TaSTe (space group P-6m2) / vdW-DF-C09 / density of states within about 0.2 eV of the Fermi level 1.155 states/eV per atom
B2 CoFe (space group Pm-3m) / RPBE / density of states within about 0.2 eV of the Fermi level 0.674 states/eV per atom / spin polarisation near the Fermi level -57.60 % / shear modulus (Hill average) 86.76 GPa / Young's modulus (Hill average) 222.6 GPa / elastic constant C11 242.5 GPa / elastic constant C12 135.3 GPa
Ti4CrAlN2 (space group P-6m2), +0.5% [0001] uniaxial strain / WC / density of states within about 0.2 eV of the Fermi level 0.645 states/eV per atom / spin polarisation near the Fermi level 0.82 % / largest spin moment on one atom 2.459 μB
hcp Mg (space group P63/mmc) / DFT-PBE / density of states within about 0.2 eV of the Fermi level 0.403 states/eV per atom / mean Fermi velocity 9.828 10⁵ m/s
SrPbNb2O6 (space group I-42m) / r2SCAN+rVV10 / density of states within about 0.2 eV of the Fermi level 0.334 states/eV per atom
AuZnH2 (space group P4/mmm) / SCAN / density of states within about 0.2 eV of the Fermi level 0.128 states/eV per atom
Pt2Si (space group P63/mmc), 3 GPa / DFT-PBE / density of states within about 0.2 eV of the Fermi level 0.425 states/eV per atom
Hf2Zr2WC5 (space group R-3m), (0001) in-plane biaxial strain of -1% / DFT-PBE / density of states within about 0.2 eV of the Fermi level 0.211 states/eV per atom
Al2NAs (space group Pmn21), +1% [100] uniaxial strain / DFT-PBE / density of states within about 0.2 eV of the Fermi level 0.075 states/eV per atom
Hf2ZrCN2 (space group I4/mmm), (001) in-plane biaxial strain of -0.8% / DFT-PBE / density of states within about 0.2 eV of the Fermi level 0.244 states/eV per atom / energy relative to the unstrained cell 3.191 meV/atom / mean in-plane stress, positive in tension -5.083 GPa
SrZrTe6, sheet, strained +1.5% along both in-plane axes / AM05 / density of states within about 0.2 eV of the Fermi level 0.421 states/eV per atom
Zr2CSi (space group Pmmn), 12 GPa / SCAN / density of states within about 0.2 eV of the Fermi level 0.239 states/eV per atom
Ga3NSb2 (space group I-4m2) / revPBE / density of states within about 0.2 eV of the Fermi level 0.321 states/eV per atom
TaWGe2Si2 (space group C2) / RPBE / density of states within about 0.2 eV of the Fermi level 0.386 states/eV per atom
CuSnO2 (space group P4mm), +3% [001] uniaxial strain / PW91 / density of states within about 0.2 eV of the Fermi level 0.416 states/eV per atom / mean Fermi velocity 3.373 10⁵ m/s
MnRuPtCo (space group P4mm) / DFT-PBE (remark: not the ground state) / density of states within about 0.2 eV of the Fermi level 1.098 states/eV per atom / mean Fermi velocity 2.694 10⁵ m/s / spin polarisation near the Fermi level 10.46 % / largest spin moment on one atom 3.393 μB
ScTaB2 (space group Pmn21), +1.5% [010] uniaxial strain / AM05 / density of states within about 0.2 eV of the Fermi level 0.509 states/eV per atom
hexagonal Ni2In (space group P63/mmc), at 6 GPa / DFT-r2SCAN (remark: doubtful: the average over energy may be far from the value at the Fermi level itself, and can even change the other way) / density of states within about 0.2 eV of the Fermi level 0.623 states/eV per atom
Mo5RuAl2 (space group P-4m2) / DFT-PBEsol (remark: doubtful) / density of states within about 0.2 eV of the Fermi level 0.592 states/eV per atom
ordered Pt3Sn0.5Si0.5 (space group P4/mmm), 1.5 GPa / vdW-DF-cx / density of states within about 0.2 eV of the Fermi level 0.327 states/eV per atom
PtSi (space group P63mc) / DFT-PBEsol / density of states within about 0.2 eV of the Fermi level 0.318 states/eV per atom / mean Fermi velocity 9.365 10⁵ m/s / energy relative to the P213 structure 174.7 meV/atom
HgRuP2 (space group R3m) / rSCAN / density of states within about 0.2 eV of the Fermi level 0.745 states/eV per atom / mean Fermi velocity 3.968 10⁵ m/s
TiNbO4 (space group Cmmm) / DFT-PBEsol / density of states within about 0.2 eV of the Fermi level 0.595 states/eV per atom
hcp Ni (space group P63/mmc) / DFT-PBEsol / density of states within about 0.2 eV of the Fermi level 1.965 states/eV per atom / spin polarisation near the Fermi level -82.56 % / shear modulus (Hill average) 90.37 GPa / Young's modulus (Hill average) 239.7 GPa / largest spin moment on one atom 0.652 μB / energy relative to the fcc structure 25.79 meV/atom [measured: Ni (Fm-3m): shear modulus 73 GPa, Young's modulus 215 GPa (purity above 98%), ordered moment 0.6 μB (for Ni, reduced to saturation at 0 K)]
Au / WC / density of states within about 0.2 eV of the Fermi level 0.284 states/eV per atom / mean Fermi velocity 13.37 10⁵ m/s / shear modulus (Hill average) 23.70 GPa / Young's modulus (Hill average) 68.04 GPa / elastic constant C11 192.3 GPa / elastic constant C12 166.1 GPa [measured: shear modulus 27 GPa (polycrystal, pure, annealed), Young's modulus 79 GPa (fcc), C11 196 GPa (single crystal), C12 162 GPa (cubic, single crystal, 298 K, adiabatic)]
Ag6InSn (space group P4/mmm) / LDA (VWN) / density of states within about 0.2 eV of the Fermi level 0.287 states/eV per atom
NiVS4 (space group P-6m2) / DFT-PBEsol / density of states within about 0.2 eV of the Fermi level 0.613 states/eV per atom / spin polarisation near the Fermi level -24.29 % / largest spin moment on one atom 0.260 μB
rock-salt HfN (space group Fm-3m) / DFT-r2SCAN / density of states within about 0.2 eV of the Fermi level 0.291 states/eV per atom / mean Fermi velocity 11.24 10⁵ m/s
NbTaC2 (space group P4/mmm) / WC / density of states within about 0.2 eV of the Fermi level 0.339 states/eV per atom / mean Fermi velocity 8.461 10⁵ m/s
antiperovskite Co4N, +1.6% [111] uniaxial strain / DFT-PBEsol / density of states within about 0.2 eV of the Fermi level 1.348 states/eV per atom / spin polarisation near the Fermi level -78.73 % / largest spin moment on one atom 1.902 μB / energy relative to the unstrained cell 1.819 meV/atom / uniaxial stress, positive in tension 3.660 GPa [measured: Co4N (Pm-3m): ordered moment 1.75 μB (film, for Co, 17 K, polarised neutron reflectivity at 0.5 T)]
IrNi3Ge2Si2 (space group Pm), (100) in-plane biaxial strain of +1.5% / DFT-PBE / density of states within about 0.2 eV of the Fermi level 0.321 states/eV per atom / energy relative to the unstrained cell 3.449 meV/atom / mean in-plane stress, positive in tension 2.699 GPa
Nb7V (space group P2/m), +1.6% uniaxial strain along [010] / DFT-PBEsol / density of states within about 0.2 eV of the Fermi level 1.495 states/eV per atom / energy relative to the unstrained cell 0.833 meV/atom / uniaxial stress, positive in tension 0.818 GPa